formula; symmetry; system; experiment; method; remark; result
GaVO4; Cmmm; -; -; DFT (PBEsol); -; hole effective mass m_h* harmonically averaged over directions 1.779 m_e
CdTe (cadmium telluride); -; +1% uniaxial strain along [111], other dimensions held; unstrained CdTe (F-43m): highest zone-centre phonon 141 cm⁻¹ (Raman scattering); DFT (PBE); without LO-TO splitting; maximum zone-center phonon frequency (no LO-TO splitting) 128 1/cm
Si (silicon); No. 221; at 2.5 GPa; Si (α) at ambient pressure: density 2.33 g/cm³ (298 K); DFT (PBE); -; "lattice constant a 2.510 Å; theoretical density 2.949 g/cm^3; nearest-neighbor distance averaged over all atoms 2.510 Å; shortest Si–X distance (X in the first shell) 2.510 Å; maximum first-shell Si–neighbour separation r_max 2.510 Å; volumetric strain -2.273 %"
Pd2NiPtGe4; No. 6; -2.4% biaxial strain in the (001) plane; -; SevenNet-0 (machine-learned potential); -; "E_strain 6.526 meV/atom; average in-plane normal stress (+ tensile, − compressive) -2.738 GPa"
SrO; P63/mmc; started as wurtzite; SrO (cubic, Fm-3m): density 4.99 g/cm³ (single crystal, 300 K); DFT-LDA; -; "theoretical density 4.442 g/cm^3; nearest-neighbor distance averaged over all atoms 2.427 Å; lattice constant a 4.203 Å; cell length c 5.064 Å; minimum nearest-neighbour distance for Sr 2.427 Å"
BaWO4 (barium tungstate); No. 141; -; -; DFT (PBE); doubtful: it includes the strain energy of another functional's geometry; total-energy difference E − E_Cmcm -110.0 meV/atom
Er3Ni7B2; No. 194; -; -; DFT (PBE); -; enthalpy of formation -0.54 eV atom⁻¹
PdCo3GeSi3; No. 146; +1% biaxial strain in the (0001) plane; -; PET-MAD-S 1.6 (machine-learned potential); -; "E_strain 1.617 meV/atom; average in-plane normal stress (+ tensile, − compressive) 2.255 GPa"
V2SnGeH2; No. 25; -; -; PET-OMat-S (machine-learned potential); -; cell volume per atom 11.7 A^3/atom
WMoS2Se2; No. 6; -; -; PBE+D3(BJ); -; cell volume per atom 18.6 A^3/atom
Cd7S5Se2; I-4m2; +3.38% shear strain between [001] and [110]; -; DFT (PBEsol); -; "nearest-neighbor distance averaged over all atoms 2.543 Å; shortest S–X distance (X in the first shell) 2.529 Å; maximum first-shell S–neighbour separation r_max 2.536 Å"
BeZnO2; No. 122; -; -; vdW-DF-cx; doubtful: it includes the strain energy of another functional's geometry; enthalpy of formation -2.30 eV atom⁻¹